Simulation summary

Crystal & Symmetry & Case & Method & Remark & Result & observed \\
\hline
SrMg$_{2}$Bi$_{2}$ & P$\bar{3}$m1 & constrained to the CaMg$_{2}$Bi$_{2}$ lattice & DFT (LDA) & - & isotropic shear modulus μ (Hill approximation) 29.08 GPa; modulus of elasticity (Hill average) 73.49 GPa; elastic stiffness constant C$_{11}$ 92.11 GPa; elastic stiffness constant C$_{12}$ 34.34 GPa; elastic stiffness constant C$_{13}$ 33.79 GPa & - \\
cubic Li$_{3}$Bi & Fm$\bar{3}$m & - & PW91 & - & compression modulus 29 GPa & - \\
In$_{3}$Al$_{4}$P$_{3}$As$_{4}$ & R3m & - & PET-OMat-S (machine-learned potential) & - & formation energy per atom -0.37 eV per atom & - \\
FeCo$_{5}$ & P$\bar{3}$m1 & - & DFT-PBE & - & D(E) averaged from about 0.2 eV below to about 0.2 eV above E$_{F}$ 1.095 states/eV per atom; near-E$_{F}$ spin polarization -69.99 %; largest local magnetic moment (spin contribution) 2.463 μB & - \\
Fe$_{5}$Pt$_{3}$ & Im$\bar{3}$m & - & EAM (force field) & - & longitudinal wave speed c$_{L}$ in a polycrystal 4.981 km/s; v$_{t}$ (polycrystal) 2.408 km/s; elastic Debye temperature θ$_{D}$ 353.2 K & - \\
rock-salt YbSe & Fm-3m & - & DFT-PBE & - & ρ$_{calc}$ 8.131 g/cm³ & - \\
MgZnSe$_{2}$ & P3m1 & uniaxially strained by +2.25% along [11$\bar{2}$0], zero transverse strain & HSE06@PBE & - & calculated electronic band gap 2.35 eV & - \\
HfZr$_{2}$O$_{6}$ & C2 & - & revPBE & - & formation energy per atom -3.16 eV per atom & - \\
Bi2RuFeO6 & R3 & - & PBE+U & - & magnetic moment per atom 0.53 Bohr magnetons per atom & - \\
WS$_{2}$ & P6$_{3}$/mmc & under biaxial strain of +1.2% in the (0001) plane & PBE+D3(BJ) & - & unit-cell edge length a 3.191 angstrom; lattice constant c 12.08 angstrom; ρ$_{calc}$ 7.725 g/cm³; average nearest-neighbour interatomic distance 2.415 angstrom; distance from sulfur to the closest atom in its first coordination shell 2.415 angstrom; longest S–neighbour distance in the first coordination sphere 2.415 angstrom & unstrained WS2 (C7, P63/mmc): density = 7.5 g/cm³; unstrained WS2 (hexagonal, P63/mmc): a = 3.155, c = 12.35 Å \\
trigonal Te & P3$_{1}$21 & uniaxial strain ε = +2% along [1$\bar{1}$00] & PBE+D3(BJ) & without LO-TO splitting & top zone-centre optical mode 128 cm⁻¹ & unstrained Te (crystalline tellurium (helical chains), P3121): highest zone-centre phonon = 144 cm⁻¹ (Raman spectroscopy) \\
WOS & P$\bar{6}$m2 & - & rev-vdW-DF2 & - & ρ$_{calc}$ 8.777 g/cm³; average nearest-neighbour interatomic distance 2.241 angstrom; unit-cell edge length a 2.981 angstrom; lattice constant c 11.40 angstrom; average nearest-neighbor distance at the 3-coordinate S site 2.383 angstrom & - \\
beta-LiPb & Pm-3m & - & DFT-PBEsol & - & elastic stiffness constant C$_{44}$ 17.56 GPa; Poisson's ratio (Voigt–Reuss–Hill average) 0.339; longitudinal wave speed c$_{L}$ in a polycrystal 2.584 km/s; v$_{t}$ (polycrystal) 1.276 km/s; elastic Debye temperature θ$_{D}$ 153.3 K & - \\
YScB2O6 & R-3 & +2% biaxial strain in the (0001) plane & DFT-r2SCAN & - & volume 11.1 Å³ per atom & - \\
IrAl$_{2}$ & P4/mmm & uniaxially strained by +1.5% along [110], zero transverse strain & RPBE & - & lowest q = 0 optical phonon frequency ν$_{opt}$ (minus sign if imaginary) 176.7 cm⁻¹ & - \\
Mg$_{2}$TiSiO$_{6}$ & R3 & uniaxial strain ε = +1% along [0001] & rigid-ion Morse (force field) & - & lowest q = 0 optical phonon frequency ν$_{opt}$ (minus sign if imaginary) 194.7 cm⁻¹ & - \\